{"compound": "K2NiF4-type Ca2SiO4", "space_group": "I4/mmm", "experimental value": "Ca2SiO4 (P21/c): volume 12.37 Å³/atom (diffraction)", "method": "r2SCAN+D4", "cell volume per atom [Å³/atom]": 10}
{"compound": "HgTe", "space_group": "F-43m", "experimental value": "volume 33.50 Å³/atom (diffraction)", "method": "PET-OMat-S (machine-learned potential)", "cell volume per atom [Å³/atom]": 37}
{"compound": "PdWHf2", "space_group": "Cmmm", "method": "r2SCAN+D3(BJ)", "cell volume per atom [Å³/atom]": 18}
{"compound": "PrTeF", "space_group": "P4/nmm", "method": "SevenNet-l3i5 (machine-learned potential)", "cell volume per atom [Å³/atom]": 23}
{"compound": "YLi2O6I", "space_group": "R-3", "system": "at 8 GPa", "method": "vdW-DF-C09", "cell volume per atom [Å³/atom]": 11}
{"compound": "AgNaC2", "space_group": "P4/mmm", "method": "PBE0", "cell volume per atom [Å³/atom]": 19}
{"compound": "WInO4", "space_group": "Cmmm", "method": "r²SCAN", "cell volume per atom [Å³/atom]": 12}
{"compound": "Ni2Ta", "space_group": "P6/mmm", "experimental value": "Ni2Ta (I4/mmm): volume 13.11 Å³/atom (diffraction)", "method": "r²SCAN", "cell volume per atom [Å³/atom]": 13}